Within hybrid DFT (HSE06), Ag2Te [P212121] is found to have a calculated bandgap of 0.48 eV. Measurements on Ag2Te (P21/c) find a band gap of 0.06 eV.
Within HISS, cubic cobalt nickel silicide (CoNi$_{3}$Si$_{8}$) [No. 221] (-2.25% uniaxial deformation along [110]) is found to have a calculated bandgap of 0.00 eV.
CsKIn2Pb2 [P4mm] was studied in hybrid DFT (HSE06), where its calculated bandgap equals 0.00 eV.
Within HISS, orthorhombic tantalum niobium boride (Ta$_{2}$NbB$_{4}$) [No. 71] is found to have a calculated bandgap of 0.00 eV.
trigonal calcium magnesium antimonide (CaMg$_{2}$Sb$_{2}$) [No. 164] was studied in hybrid DFT (HSE06), where its calculated bandgap equals 1.35 eV.
Within evGW0@r2SCAN, trigonal zinc hafnium nitride (ZnHfN$_{2}$) [No. 156] (+4.5% uniaxial deformation along [0001]) is found to have a calculated bandgap of 3.04 eV.
monoclinic ZrSSe [No. 11] (-0.75% biaxial strain parallel to (100)) was studied in QSGW, where its calculated bandgap equals 1.52 eV. In the lab, unstrained ZrSSe (alloy, P-3m1) shows a band gap of 1.32 eV (optical absorption).
triclinic MgGaAlSeS$_{2}$Te [No. 1] was studied in hybrid DFT (HSE06), where its calculated bandgap equals 2.95 eV.
Within HISS+SOC, tetragonal Nb$_{2}$Pt intermetallic [No. 140] (+1.6% equibiaxial strain in (001), other strain components zero) is found to have a calculated bandgap of 0.00 eV. When unstrained Nb2Pt (P42/mnm) is measured, the band gap is 0 eV (a metal, no gap).
monoclinic SSeTeZn₃ [Cm, No. 8] was studied in DFT (r2SCAN), where its calculated bandgap equals 1.62 eV.
TiMoZn4 [F-43m] was studied in DFT (PBEsol), where its calculated bandgap equals 0.00 eV.
Within hybrid DFT (HSE06), Ti2MoZr6N3 [C2/m] (-3% uniaxial strain along [010]) is found to have a calculated bandgap of 0.00 eV.